In the lab, Ni2Si (Pnma) shows a formation enthalpy of -33.6 kcal/mol (δ, orthorhombic). Ni2Si (Pnma) was studied in PBE0, where its formation energy equals -0.6 eV/atom.

In experiments on CsAuI3 (I4/mmm), the volume is 41.49 Å³/atom (297 K, diffraction). tetragonal CsAuI₃ perovskite (No. 139) was studied in MS2, where its volume equals 41 Å³/atom.

Within HSE06, corrected for spin-orbit coupling, PtSe₂ (No. 164) (remark: it relaxed far from the starting structure) is found to have a formation energy of -0.5 eV/atom.

In experiments on Ba3V2O8 (R-3m), the optical gap is 4.0 eV (rhombohedral, fundamental absorption boundary, optical absorption). Ba₃V₂O₈ (No. 166) was studied in r2SCANh, where its computed least direct gap equals 5.32 eV.

Within BLYP, beta-Ag2Te (P21/c) (remark: it relaxed far from the starting structure) is found to have a static dielectric constant of 3.

Measurements on CeIn3 (Pm-3m) find a volume of 25.80 Å³/atom (diffraction). Within GGA-PBE, CeIn₃ (No. 221) is found to have a volume of 26 Å³/atom.

CrC₆O₆ (No. 62) was studied in DFT-LDA, where its formation energy equals -0.8 eV/atom.

As measured, Cu2CdSiS4 (Pmn21) has a volume of 19.24 Å³/atom (diffraction). wurtzite-stannite Cu₂CdSiS₄ was studied in HSE06+D3, where its volume equals 19 Å³/atom.